sodium beryllate (space group No. 72) | the RPA on the volume (on PBEsol's orbitals) | V_0 (RPA) 10.19 Å3/atom [measured: Na2BeO2 (P21): volume 11.89 Å³/atom (diffraction)]
dilithium tetrafluoroberyllate (space group No. 227) | the RPA on the volume (on PBEsol's orbitals) | V_0 (RPA) 8.29 Å3/atom [measured: Li2BeF4 (R-3): volume 10.82 Å³/atom (diffraction)]
Na2N3F (space group No. 12) | the RPA on the volume (on PBEsol's orbitals) | V_0 (RPA) 13.09 Å3/atom
hexasodium disilicate (space group No. 1) | the RPA on the volume (on PBEsol's orbitals) | V_0 (RPA) 12.79 Å3/atom
rock-salt rubidium bromide | the RPA on the volume (on PBEsol's orbitals) | V_0 (RPA) 40.23 Å3/atom [measured: volume 40.65 Å³/atom (diffraction)]
NaGeSbO5 (space group No. 15) | the RPA on the volume (on PBEsol's orbitals) | V_0 (RPA) 12.28 Å3/atom [measured: volume 12.40 Å³/atom (diffraction)]
LuNaO2 (space group No. 141) | the RPA on the volume (on PBE's orbitals) | V_0 (RPA) 13.06 Å3/atom
open-framework Si (Si24) (space group Cmcm) | the RPA on the volume (on PBEsol's orbitals) | V_0 (RPA) 21.76 Å3/atom [measured: Si (Fd-3m): volume 20.02 Å³/atom (diffraction)]
Na2TiO2S (space group C2/c) | the RPA on the volume (on PBEsol's orbitals) | V_0 (RPA) 16.95 Å3/atom
MgLi2F4 (space group No. 91) | the RPA on the volume (on PBEsol's orbitals) | V_0 (RPA) 10.06 Å3/atom
Li2ZrF6 (space group P-31m) | the RPA on the volume (on PBEsol's orbitals) | V_0 (RPA) 11.02 Å3/atom [measured: volume 11.12 Å³/atom (diffraction)]
TlCl2 (space group No. 121) | the RPA on the volume (on PBEsol's orbitals) | V_0 (RPA) 33.48 Å3/atom